First-principles data

Compound, Space group, System, Method, Volume [Å³/atom], experimental value
Mg2Ge2P3N, C2, -, DFT-PBEsol, 18.7, -
As1 Fe2, "P4/nmm, No. 129", -, SevenNet-l3i5 (machine-learned potential), 12.8, volume = 13.10 Å³/atom (diffraction)
Nb1 Ta4 Ti1, "F-43m, No. 216", -, DFT (r2SCAN), 18.7, -
Al3 C1, "R-3m, No. 166", -, BEEF-vdW, 13.5, -
ordered MgZr0.5Ti0.5O3, "C2/m, No. 12", -, DFT-PBEsol, 10.9, -
La1 Ni2 Sc1 Sn2, "P-3m1, No. 164", pressurized to 1 GPa, rev-vdW-DF2, 20.5, -
Ba1 Ca4 Zn1, "P4/mmm, No. 123", -, MACE-MPA-0 (machine-learned potential), 39.2, -
Br3 Ca1 K1, "Cmcm, No. 63", -2.25% (001) biaxial strain, PET-OMat-S (machine-learned potential), 32.8, -
ordered Cd0.8Mg0.2Te, "Imm2, No. 44", -, DFT-PBEsol, 34.0, -
Ba2 F6 Sr1, "Immm, No. 71", -, DFT (r2SCAN), 18.6, -
Mg1 O2 Sr1, "I4_1/amd, No. 141", -, SG4, 13.5, -
Al1 Pt2 Ti3, "P4/mmm, No. 123", -, TM, 15.4, -